Task: estimate the HSE result for Hg3ZnS4 in P-43m.
Answer: calculated widest gap in the density of states around E_F 1.036 eV and calculated highest occupied to lowest unoccupied eigenvalue gap 1.036 eV

Task: estimate the HISS result for α-PbO2-type germanium(IV) oxide in Pbcn, no. 60.
Answer: calculated widest gap in the density of states around E_F 5.199 eV and calculated highest occupied to lowest unoccupied eigenvalue gap 5.199 eV
In experiments on GeO2 (amorphous), the optical gap is 5.6 eV (absorption edge, fused glass).

Task: estimate the PBE0 result for the Rh_Si defect (site 2 of 2) in 4H-carborundum in P6_3mc, no. 186 (1-in-16 replacement) (remark: doubtful).
Answer: calculated widest gap in the density of states around E_F 1.129 eV, total spin magnetic moment of the cell 0.500 Bohr magnetons and max. atomic spin moment m_s 0.243 Bohr magnetons
As measured, undoped SiC (4H polytype, P63mc) has a band gap of 3.26 eV.

Q: What does HSE give for the In_As⁰ defect (next to 1 Ca, 3 In and 3 Sr) in strontium calcium indium arsenide (Sr2CaIn2As4) in P-1, no. 2 (cell size N_atoms = 36)?
A: The calculated widest gap in the density of states around E_F is 0.479 eV and the calculated highest occupied to lowest unoccupied eigenvalue gap is 0.479 eV.

Q: What does DD-RSH-CAM give for the Zr_Sn⁰ defect in hafnium zirconium tin sulfide (HfZrSn2S8) in C2/m, no. 12 (cell size N_atoms = 24)?
A: The calculated widest gap in the density of states around E_F is 1.171 eV and the calculated highest occupied to lowest unoccupied eigenvalue gap is 1.171 eV.

Task: estimate the HSEsol result for the Zn_Ca defect in LiCa3SbO6 in R-3c, no. 167 (1-in-12 replacement).
Answer: calculated widest gap in the density of states around E_F 4.904 eV and calculated highest occupied to lowest unoccupied eigenvalue gap 4.904 eV

Q: What does HSE give for the V_Br⁰ defect (2-fold site) in cesium lanthanum indium bromide (CsLaIn2Br6) in R3, no. 146 (cell size N_atoms = 30)?
A: The calculated widest gap in the density of states around E_F is 1.870 eV, the calculated highest occupied to lowest unoccupied eigenvalue gap is 0.964 eV, the total spin magnetic moment of the cell is 1 Bohr magnetons and the max. atomic spin moment m_s is 0.157 Bohr magnetons.

Q: What does rev-vdW-DF2 give for the Mg_i⁰ defect in magnesium lead tin sulfide (MgPb2SnS4) in P-1, no. 2 (cell size N_atoms = 32)?
A: The calculated widest gap in the density of states around E_F is 0.654 eV and the calculated highest occupied to lowest unoccupied eigenvalue gap is 0.000 eV.

Task: estimate the revPBE0 result for the Mn_Ru defect in magnesium ruthenium hydride (Mg2RuH4) in Cmcm, no. 63 (1-in-8 replacement).
Answer: calculated widest gap in the density of states around E_F 2.381 eV, calculated highest occupied to lowest unoccupied eigenvalue gap 2.381 eV, total spin magnetic moment of the cell 1 Bohr magnetons and max. atomic spin moment m_s 0.936 Bohr magnetons

Q: What does HSEsol give for TiSi2C3 in Cm, no. 8?
A: The calculated widest gap in the density of states around E_F is 2.349 eV and the calculated highest occupied to lowest unoccupied eigenvalue gap is 2.349 eV.

Task: estimate the GW (G0W0@PBE) result for the Ag_Cu defect in chalcopyrite copper gallium ditelluride (with 10% silver).
Answer: calculated widest gap in the density of states around E_F 0.860 eV and calculated highest occupied to lowest unoccupied eigenvalue gap 0.860 eV
As measured, undoped CuGaTe2 (chalcopyrite, I-42d) has a band gap of 1.23 eV.

Task: estimate the HSE result for Pb2Cd2S3Se in R-3m, no. 166.
Answer: calculated widest gap in the density of states around E_F 1.177 eV and calculated highest occupied to lowest unoccupied eigenvalue gap 1.177 eV

Task: estimate the r2SCAN+D3(BJ)-ATM+SOC result for the V_N⁰ defect (site 4 of 7) in scandium indium aluminum nitride (Sc4In2AlN7) in Imm2, no. 44 (cell size N_atoms = 28).
Answer: calculated widest gap in the density of states around E_F 1.313 eV and calculated highest occupied to lowest unoccupied eigenvalue gap 0.000 eV

Task: estimate the HSE result for the Sn_Sb defect (site 2 of 7) in Ga6Al2AsSb7 in Cm, no. 8 (with 7.14% tin).
Answer: calculated widest gap in the density of states around E_F 0.508 eV and calculated highest occupied to lowest unoccupied eigenvalue gap 0.000 eV

Q: What does TASK give for the Na_Li defect in intermetallic LiZrPdAl in F-43m, no. 216 (1-in-8 replacement)?
A: The calculated widest gap in the density of states around E_F is 1.218 eV and the calculated highest occupied to lowest unoccupied eigenvalue gap is 1.218 eV.

Task: estimate the HSE result for lanthanum bismuth telluride (LaBiTe) in Pnma, no. 62.
Answer: calculated widest gap in the density of states around E_F 0.481 eV and calculated highest occupied to lowest unoccupied eigenvalue gap 0.481 eV

Task: estimate the DFT-LDA result for the V_Br⁰ defect (next to 3 Ca) in a sheet of calcium manganese bromide (Ca2MnBr6) (cell size N_atoms = 27).
Answer: calculated widest gap in the density of states around E_F 1.683 eV and calculated highest occupied to lowest unoccupied eigenvalue gap 0.070 eV

Q: What does GW (G0W0@r2SCAN) give for lanthanum hafnium oxide (La2Hf3O9) in I23, no. 197?
A: The calculated widest gap in the density of states around E_F is 4.285 eV and the calculated highest occupied to lowest unoccupied eigenvalue gap is 4.285 eV.

Task: estimate the HSE result for the P_N defect (next to 4 Al) in scandium aluminum nitride (Sc2Al3N5) in Imm2, no. 44 (1-in-25 replacement).
Answer: calculated widest gap in the density of states around E_F 2.966 eV and calculated highest occupied to lowest unoccupied eigenvalue gap 2.966 eV

Q: What does HSE03 give for calcium yttrium silver selenide (Ca2YAgSe4) in P2/m, no. 10?
A: The calculated widest gap in the density of states around E_F is 1.260 eV and the calculated highest occupied to lowest unoccupied eigenvalue gap is 1.260 eV.

Task: estimate the HSE result for the Sb_Ge defect in Li2ZnGeS4 in Pc, no. 7 (1-in-4 replacement).
Answer: calculated widest gap in the density of states around E_F 1.727 eV, calculated highest occupied to lowest unoccupied eigenvalue gap 0.946 eV, total spin magnetic moment of the cell 1 Bohr magnetons and max. atomic spin moment m_s 0.178 Bohr magnetons
When undoped Li2ZnGeS4 (β, monoclinic, Pc) is measured, the band gap is 3.49 eV.

Task: estimate the HSE06+D3(BJ) result for hafnium titanium selenide (Hf3TiSe8) in P-3m1, no. 164.
Answer: calculated widest gap in the density of states around E_F 0.424 eV and calculated highest occupied to lowest unoccupied eigenvalue gap 0.424 eV

Q: What does r²SCAN give for the V_P⁰ defect (next to 4 Al) in In2Al5P2As5 in Cm, no. 8 (cell size N_atoms = 42)?
A: The calculated widest gap in the density of states around E_F is 0.407 eV and the calculated highest occupied to lowest unoccupied eigenvalue gap is 0.000 eV.

Q: What does r2SCAN+SOC give for CdHgSSe in Pm, no. 6?
A: The calculated widest gap in the density of states around E_F is 0.268 eV and the calculated highest occupied to lowest unoccupied eigenvalue gap is 0.268 eV.

Q: What does HISS give for the In_Al defect in 2H-copper aluminum dioxide (1-in-18 replacement)?
A: The calculated widest gap in the density of states around E_F is 4.362 eV and the calculated highest occupied to lowest unoccupied eigenvalue gap is 4.362 eV.

Q: What does RS-DDH give for the V_Mg⁰ defect in magnesium phosphide (MgP2) in Pna2_1, no. 33 (cell size N_atoms = 48)?
A: The calculated widest gap in the density of states around E_F is 1.524 eV and the calculated highest occupied to lowest unoccupied eigenvalue gap is 0.416 eV.

Task: estimate the GGA-PBEsol result for N substituting for O (next to 2 Ti) in Ba3HfTi2O9 in Amm2 (11.1% N) (remark: doubtful).
Answer: calculated widest gap in the density of states around E_F 1.361 eV

Q: What does HSE give for rubidium chromium tin selenide (RbCrSnSe4) in Pm, no. 6?
A: The calculated widest gap in the density of states around E_F is 0.705 eV, the calculated highest occupied to lowest unoccupied eigenvalue gap is 0.705 eV and the max. atomic spin moment m_s is 3.169 Bohr magnetons.

Task: estimate the HSE result for molybdenum sulfide (Mo3S4) in R-3, no. 148.
Answer: calculated widest gap in the density of states around E_F 0.597 eV and calculated highest occupied to lowest unoccupied eigenvalue gap 0.000 eV
Experimentally, it has a band gap of 0 eV (Mo6PbS8 type, a metal, no gap).

Task: estimate the TASK result for sodium magnesium bismuth oxide (Na3Mg2BiO6) in C2/m, no. 12.
Answer: calculated widest gap in the density of states around E_F 4.214 eV and calculated highest occupied to lowest unoccupied eigenvalue gap 3.234 eV

Q: What does HSE give for Ba2LaRuO6 in P-1 (remark: not the ground state)?
A: The calculated widest gap in the density of states around E_F is 2.231 eV, the calculated highest occupied to lowest unoccupied eigenvalue gap is 2.231 eV and the max. atomic spin moment m_s is 1.903 Bohr magnetons.
Measurements on Ba2LaRuO6 (P-1) find an ordered moment of 1.96 μB (powder, for Ru, neutron diffraction).

Q: What does DFT-LDA give for the Ti_Ge defect in GeCu2O4 in C2/c, no. 15 (1-in-4 replacement) (remark: doubtful)?
A: The calculated widest gap in the density of states around E_F is 0.936 eV.